| Crystal | Space group | System | Method | Remark | Result | experimental value |
|---|---|---|---|---|---|---|
| beta-SrGeP2O8 | - | ε_[010] = -0.5%, uniaxial | r2SCAN meta-GGA | - | a-axis length 7.868 Å; cell length b 5.065 Å; lattice constant c 7.361 Å; ρ_calc 3.976 g cm⁻³; mean NN distance 1.645 Å; min. Ge–1NN distance 1.828 Å | - |
| GeSc2STe3 | R3m | +1% biaxial strain in the (0001) plane | r²SCAN+rVV10 | - | a-axis length 3.973 Å; lattice constant c 40.73 Å; ρ_calc 5.164 g cm⁻³; mean NN distance 2.771 Å; min. Sc–1NN distance 2.735 Å; distance from scandium to the furthest atom in its first coordination sphere 2.855 Å | - |
| Si3C | C2/m | -1.5% biaxial strain in the (001) plane | DFT (PBEsol) | - | a-axis length 12.55 Å; cell length b 3.282 Å; lattice constant c 6.163 Å; ρ_calc 2.775 g cm⁻³; mean NN distance 1.949 Å; min. Si–1NN distance 1.957 Å | - |
| Nb8Ag | I4/mmm, no. 139 | biaxially strained by -0.5% in the (001) plane | r2SCAN meta-GGA | - | a-axis length 9.721 Å; lattice constant c 3.411 Å; ρ_calc 8.769 g cm⁻³; mean NN distance 2.829 Å; min. Ag–1NN distance 2.888 Å; distance from silver to the furthest atom in its first coordination sphere 3.411 Å | - |
| ZrGeO4 (zirconium germanate) | Cmmm, no. 65 | biaxially strained by +1.5% in the (001) plane | HSE06 hybrid DFT | - | a-axis length 6.602 Å; cell length b 6.764 Å; lattice constant c 3.031 Å; ρ_calc 5.590 g cm⁻³; mean NN distance 1.948 Å; min. O–1NN distance 1.909 Å | - |
| MgGa2 | Fd-3m, no. 227 | - | r2SCAN meta-GGA | - | a-axis length 7.606 Å; ρ_calc 4.944 g cm⁻³; mean NN distance 2.844 Å | - |
| Ta3Nb3CN2 | P3m1, no. 156 | - | r2SCAN meta-GGA | - | a-axis length 3.113 Å; lattice constant c 14.65 Å; ρ_calc 11.64 g cm⁻³; mean NN distance 2.175 Å | - |
| HgP2 | Pna2_1, no. 33 | ε_[001] = -0.75%, uniaxial | r2SCAN meta-GGA | - | a-axis length 9.888 Å; cell length b 5.459 Å; lattice constant c 5.113 Å; ρ_calc 6.318 g cm⁻³; mean NN distance 2.285 Å; min. P–1NN distance 2.175 Å | - |
| MgTl2SnS4 | I-42m | - | HSE06 hybrid DFT | - | a-axis length 7.949 Å; lattice constant c 6.580 Å; ρ_calc 5.431 g cm⁻³; mean NN distance 2.639 Å; Tl–neighbour distance averaged over the 10 closest atoms 3.382 Å | - |
| ZrSnPt3Se10 | P3m1, no. 156 | at 1.5 gigapascals | r²SCAN+D3(BJ) | - | a-axis length 3.743 Å; lattice constant c 27.10 Å; ρ_calc 8.004 g cm⁻³; mean NN distance 2.578 Å; min. Sn–1NN distance 2.681 Å; distance from tin to the furthest atom in its first coordination sphere 2.690 Å | - |
| NH4At | P-43m, no. 215 | - | r2SCAN meta-GGA | - | a-axis length 4.437 Å; ρ_calc 4.336 g cm⁻³; mean NN distance 1.328 Å; At–neighbour distance averaged over the 4 closest atoms 2.811 Å | - |
| K2Sb2STe2Se | P1, no. 1 | - | HSE06 hybrid DFT | - | a-axis length 6.682 Å; cell length b 6.857 Å; lattice constant c 7.431 Å; ρ_calc 3.811 g cm⁻³; mean NN distance 2.778 Å; K–neighbour distance averaged over the 5 closest atoms 3.430 Å | - |
| Cr4N | Cmmm | at 7.5 GPa | r2SCAN meta-GGA | - | a-axis length 5.480 Å; cell length b 6.787 Å; lattice constant c 2.705 Å; ρ_calc 7.328 g cm⁻³; mean NN distance 1.909 Å; min. N–1NN distance 1.903 Å | - |
| BaLaCuO4 | I4mm, no. 107 | biaxially strained by +1% in the (001) plane | r2SCAN meta-GGA | - | a-axis length 3.949 Å; lattice constant c 12.68 Å; ρ_calc 6.784 g cm⁻³; mean NN distance 2.153 Å; min. Cu–1NN distance 1.977 Å; out-of-plane strain ε⊥ for the (001) orientation -1.234 % | - |
| CuAgGeS2Te | Cm | +1.5% biaxial strain in the (010) plane | r2SCAN meta-GGA | - | a-axis length 13.18 Å; cell length b 3.970 Å; lattice constant c 5.926 Å; ρ_calc 5.164 g cm⁻³; mean NN distance 2.365 Å; min. Ge–1NN distance 2.221 Å | - |
| Zn5S4Te | R3m, no. 160 | at 3 gigapascals | HSE06 hybrid DFT | - | a-axis length 3.882 Å; lattice constant c 47.74 Å; ρ_calc 4.659 g cm⁻³; mean NN distance 2.343 Å; min. S–1NN distance 2.295 Å; distance from sulfur to the furthest atom in its first coordination sphere 2.354 Å | - |
| Th3P4 (thorium(IV) phosphide) | R-3m, no. 166 | - | DFT (PBEsol) | - | a-axis length 4.650 Å; lattice constant c 27.12 Å; ρ_calc 8.045 g cm⁻³; mean NN distance 2.825 Å | Th3P4 (cubic, I-43d): density 8.44 g/cm³ (298 K) |
| RbMgH2Cl | P4/mmm | - | r2SCAN meta-GGA | - | a-axis length 4.313 Å; lattice constant c 5.020 Å; ρ_calc 2.618 g cm⁻³; mean NN distance 2.406 Å; Cl–neighbour distance averaged over the 2 closest atoms 2.510 Å | - |
| Cs2Sr2PAs | P4mm, no. 99 | - | r2SCAN meta-GGA | - | a-axis length 5.425 Å; lattice constant c 8.229 Å; ρ_calc 3.749 g cm⁻³; mean NN distance 3.256 Å | - |
| Sn2S3Te | C2/m, no. 12 | - | r²SCAN+D3(BJ) | doubtful: two programs disagree under rVV10 | a-axis length 16.06 Å | - |
| Zn3Ga2O6 | R3m | - | r2SCAN meta-GGA | - | a-axis length 3.185 Å; lattice constant c 41.49 Å; ρ_calc 5.898 g cm⁻³; mean NN distance 1.949 Å | - |
| SrBeSbH | P3m1, no. 156 | ε_[0001] = +3%, uniaxial | HSE06 hybrid DFT | - | a-axis length 4.205 Å; lattice constant c 5.066 Å; ρ_calc 4.696 g cm⁻³; mean NN distance 1.983 Å; min. Sr–1NN distance 2.485 Å; distance from strontium to the furthest atom in its first coordination sphere 2.485 Å | - |
| Mg2Hg2ZnS5 | R3m | - | HSE06 hybrid DFT | - | a-axis length 4.045 Å; lattice constant c 49.58 Å; ρ_calc 4.788 g cm⁻³; mean NN distance 2.455 Å; min. Mg–1NN distance 2.449 Å; distance from magnesium to the furthest atom in its first coordination sphere 2.458 Å | - |
| Zr3O | R-3c | - | r2SCAN meta-GGA | - | a-axis length 5.657 Å; lattice constant c 15.58 Å; ρ_calc 6.684 g cm⁻³; mean NN distance 2.270 Å; Zr–neighbour distance averaged over the 2 closest atoms 2.270 Å | a = 5.63, c = 15.592 Å (diffraction) |
| Bi3S3O2 | I4/mmm, no. 139 | - | rVV10 | - | a-axis length 3.998 Å; lattice constant c 43.19 Å; ρ_calc 7.264 g cm⁻³; mean NN distance 2.445 Å | a = 3.967, c = 41.285 Å (diffraction) |
| WTe3Se8 | R-3m, no. 166 | at 2 gigapascals | r²SCAN+rVV10 | - | a-axis length 7.813 Å; lattice constant c 17.47 Å; ρ_calc 6.465 g cm⁻³; mean NN distance 2.634 Å; min. Te–1NN distance 2.790 Å; distance from tellurium to the furthest atom in its first coordination sphere 2.791 Å | - |
| SnSi5N8 | Pm | - | r2SCAN meta-GGA | - | a-axis length 7.718 Å; cell length b 2.985 Å; lattice constant c 7.854 Å; ρ_calc 3.896 g cm⁻³; mean NN distance 1.748 Å; conventional-cell β 119.0 ° | - |
| ZrTiCo2Cu2In2 | P-4m2 | -0.8% biaxial strain in the (110) plane | r2SCAN meta-GGA | - | a-axis length 4.383 Å; lattice constant c 6.197 Å; ρ_calc 8.560 g cm⁻³; mean NN distance 2.656 Å; min. In–1NN distance 2.628 Å; distance from indium to the furthest atom in its first coordination sphere 3.128 Å | - |
| In4Ga3P3As4 | R3m | -3% uniaxial strain along [0001] | r2SCAN meta-GGA | - | a-axis length 4.152 Å; lattice constant c 68.83 Å; ρ_calc 5.144 g cm⁻³; mean NN distance 2.460 Å; min. As–1NN distance 2.410 Å; distance from arsenic to the furthest atom in its first coordination sphere 2.605 Å | - |
| BaSrPdGa | R3m | at 2 GPa | DFT (PBEsol) | - | a-axis length 4.381 Å; lattice constant c 22.91 Å; ρ_calc 5.247 g cm⁻³; mean NN distance 2.885 Å | - |
| SrPtGe3 | Fmm2, no. 42 | - | DFT (PBEsol) | - | a-axis length 6.322 Å; cell length b 6.367 Å; lattice constant c 10.06 Å; ρ_calc 8.213 g cm⁻³; mean NN distance 2.643 Å; Pt–neighbour distance averaged over the 5 closest atoms 2.489 Å | - |
| CsNaPdH2 | I4mm, no. 107 | biaxially strained by -0.75% in the (001) plane | r2SCAN meta-GGA | - | a-axis length 3.909 Å; lattice constant c 14.54 Å; ρ_calc 3.951 g cm⁻³; mean NN distance 2.151 Å; min. H–1NN distance 1.664 Å; distance from hydrogen to the furthest atom in its first coordination sphere 1.681 Å | - |